La2Cu2GeSn (P-6m2)
functional: HSE06
volume: 23.7 Å³/atom

LaNi2P2 (I4/mmm)
functional: HSE06
volume: 15.1 Å³/atom
experiment: volume 15.47 Å³/atom (diffraction)

MgCdB4 (Pmmm)
functional: MACE-MPA-0 (machine-learned potential)
volume: 10.3 Å³/atom

BaAlGeF (P4/nmm)
functional: SG4
volume: 21.4 Å³/atom

SrCdBiF (P4/nmm), +2% uniaxial strain along [110]
functional: PET-OMat-S (machine-learned potential)
volume: 25.7 Å³/atom

KAgZn3O4 (Cm)
functional: LDA
volume: 12.9 Å³/atom

In3AsS2 (Immm)
functional: r2SCAN
volume: 22.5 Å³/atom

CaAl2C2 (P-3m1), -1.2% biaxial strain in the (0001) plane
functional: mBEEF
volume: 12.7 Å³/atom

GaSe (C2/m)
functional: HSE06+D3(BJ)
volume: 23.6 Å³/atom
experiment: GaSe (P63/mmc): volume 24.13 Å³/atom (diffraction)

PbCl2 (Fm-3m)
functional: PBEsol
volume: 27.6 Å³/atom
experiment: PbCl2 (Pnma): volume 25.91 Å³/atom (diffraction)

CsPdBr3 (C2/m)
functional: r2SCAN
volume: 37.5 Å³/atom

PtAl4Si (P4/mmm)
functional: r2SCAN
volume: 17.4 Å³/atom

LaPdP (P63/mmc)
functional: WC
volume: 20.7 Å³/atom

Ag2PbSiS2Se2 (C2)
functional: HSE06
volume: 24.5 Å³/atom

Ca3MgAg2 (P4/mmm)
functional: MS0
volume: 27.6 Å³/atom

In2Ag2SnSb (P4mm)
functional: r2SCAN
volume: 24.2 Å³/atom

Au3SnBi2 (I4/mmm)
functional: r2SCAN
volume: 24.8 Å³/atom

cubic TiS2 (Fd-3m), -1.5% biaxial strain in the (110) plane
functional: PBEsol
volume: 18.2 Å³/atom
experiment: unstrained TiS2 (C2/m): volume 39.12 Å³/atom (diffraction)

Ca2ZrSnN4 (P2/m), at 2 GPa
functional: r2SCAN
volume: 13.1 Å³/atom

In2AsBi (I-42d)
functional: r2SCAN
volume: 33.1 Å³/atom

ReIr3 (P63/mmc)
functional: MACE-MPA-0 (machine-learned potential)
volume: 14.4 Å³/atom

Mg2ZnO3 (P4/nmm), -1.5% uniaxial strain along [100]
functional: PBEsol
volume: 9.4 Å³/atom

Si5C (P3m1)
functional: GFN1-xTB (tight binding)
volume: 18.3 Å³/atom

rock-salt GaN (Fm-3m)
functional: MACE-MPA-0 (machine-learned potential)
volume: 9.7 Å³/atom
experiment: GaN (P63mc): volume 11.52 Å³/atom (diffraction)